TaSiP(100) surface (space group P4/nmm, No. 129), t$_{film}$ = 10.2 Å by mBEEF → work function 4.7 eV
Au$_{8}$Ag$_{3}$, film with its surfaces parallel to the (100) planes, around 13 Å thick, {510} surface in the parent cubic setting, substitutional Pt on the outermost Au sites by WC → work function 4.9 eV
TiCoNi$_{2}$Al$_{2}$, film with its surfaces parallel to the (010) planes, slab thickness of about 12 Å, indexed in the ordered cell, Al atoms nearest the surface replaced with Ge by DFT-HSE06 → work function 4.8 eV
SrScIn, film with its surfaces parallel to the (100) planes, slab thickness of about 7 Å, indexed in the ordered cell, In atoms nearest the surface replaced with Sn by DFT-r2SCAN → work function 3.2 eV
iron disilicide(110) surface (space group P4/mmm, No. 123), t$_{film}$ = 5.7 Å by DFT-PBEsol → work function 4.9 eV [observed: FeSi2 (Cmce): work function 4.7 eV (film, ultraviolet photoelectron spectroscopy)]
VRh$_{3}$(111) surface (space group Pm$\bar{3}$m, No. 221), t$_{film}$ = 4.3 Å by r2SCAN+D3(BJ) → work function 5.0 eV
Lu2Ni2In (space group P4/mbm), (100) surface, 3.6 Å film by DFT-r2SCAN → work function 3.0 eV
TaNb2Mo5 (space group I4/mmm), (100) surface, 6.7 Å film by DFT-r2SCAN → work function 4.7 eV
PdNi$_{4}$Cu$_{4}$(001) surface (space group I4/mmm, No. 139), t$_{film}$ = 5.3 Å by DFT-PBEsol → work function 5.0 eV
NbRhPt$_{3}$, film with its surfaces parallel to the (001) planes, t$_{film}$ ≈ 8 Å, surface ∥ parent {110}_tet, Ti replacing the outermost Nb by DFT-HSE06 → work function 4.9 eV
Ti$_{2}$TaNb$_{8}$(100) surface (space group C2/m, No. 12), t$_{film}$ = 11.6 Å by DFT-r2SCAN → work function 3.5 eV
Ru2Co2NiSi10, (110) film, about 9 Å thick (on the ordered crystal's own axes), with Ir for the outermost Co by DFT (LDA) → work function 5.1 eV
MgAgCu$_{2}$(100) surface (space group I$\bar{4}$m2, No. 119), t$_{film}$ = 5.8 Å by DFT (LDA) (remark: doubtful) → work function 4.5 eV
TiMoSe4 (space group C2/m), sheet, 1 layer by rVV10 → work function 5.7 eV
Hf2TaIr (space group P4/mmm), (110) surface, 6.9 Å film by SCAN+rVV10 → work function 4.4 eV
FeZn(110) surface (space group P4/mmm, No. 123), t$_{film}$ = 5.4 Å by DFT-HSE06 (remark: doubtful: the cells may be in different spin or electronic states, so their differences needn't come from the stated change) → work function 4.2 eV
Nb3Ni2 (space group I4/mmm), (110) surface, 6.8 Å film by DFT-r2SCAN → work function 4.4 eV
YbPtGe(001) surface (space group Pnma, No. 62), t$_{film}$ = 7.4 Å by DFT-PBEsol → work function 3.2 eV
MgZr2In (space group I4/mmm), (100) surface, 4.4 Å film by r2SCAN+SOC → work function 3.5 eV
ordered LaIn$_{0.25}$Ga$_{0.75}$(11$\bar{2}$0) surface (space group R$\bar{3}$m, No. 166), t$_{film}$ = 8.0 Å by HSE12s (remark: doubtful: the cell's symmetry or starting geometry may have kept it from a lower structure) → work function 3.3 eV
TiMoC(110) surface (space group I4$_{1}$md, No. 109), t$_{film}$ = 6.0 Å by DFT-HSE06 → work function 3.3 eV
Sc$_{3}$CoZn$_{2}$(110) surface (space group P4/mmm, No. 123), t$_{film}$ = 4.5 Å by DFT-HSE06 (remark: doubtful) → work function 3.7 eV
Ba$_{2}$As(110) surface (space group Fm$\bar{3}$m, No. 225), t$_{film}$ = 10.9 Å by DFT-HSE06 → work function 2.3 eV
Mg3RhPt2 (space group P-3m1), (10-10) surface, 3.8 Å film by DFT-r2SCAN → work function 3.5 eV